DFT results

r²SCAN+rVV10 run on CuPtCl6 (C2/m) finished: average volume per atom = 22.0 Å³/atom
r²SCAN+rVV10 run on RuTa3Se8 (Imm2) finished: average volume per atom = 21.6 Å³/atom
DFT-r2SCAN run on CaNiSn (Pnma) finished: average volume per atom = 20.8 Å³/atom
DFT-r2SCAN run on Ta3PtN (Cmcm) finished: average volume per atom = 14.7 Å³/atom
DFT-r2SCAN run on KCaCuF6 (Imma) finished: average volume per atom = 14.5 Å³/atom
DFT-r2SCAN run on MgMnIr2 (P4/mmm) finished: average volume per atom = 14.2 Å³/atom
r²SCAN+rVV10 run on Rb3TlNp3S8 (R-3m) finished: average volume per atom = 29.6 Å³/atom
DFT-r2SCAN run on Sr3Pt2Au2Ge4 (Immm) finished: average volume per atom = 22.8 Å³/atom
DFT-r2SCAN run on TlMgRu2O8 (C2/m) finished: average volume per atom = 16.3 Å³/atom
DFT-r2SCAN run on BaAgAl (P21/c) finished: average volume per atom = 29.2 Å³/atom
DFT-r2SCAN run on KBiTeO6 (P312) finished: average volume per atom = 16.7 Å³/atom
DFT-r2SCAN run on KLiMoO4·H2O (Pbca) finished: average volume per atom = 13.0 Å³/atom; vs experiment: volume = 13.18 Å³/atom (293 K, diffraction)
DFT-r2SCAN run on BaIrSn3 (I4mm) finished: average volume per atom = 26.7 Å³/atom
r²SCAN+rVV10 run on AgAuCl2 (C2/m) finished: average volume per atom = 23.0 Å³/atom
DFT-r2SCAN run on Ca4Ag5Zn2 (P2/m) finished: average volume per atom = 23.5 Å³/atom
DFT-r2SCAN run on V6WRu (Amm2) finished: average volume per atom = 13.5 Å³/atom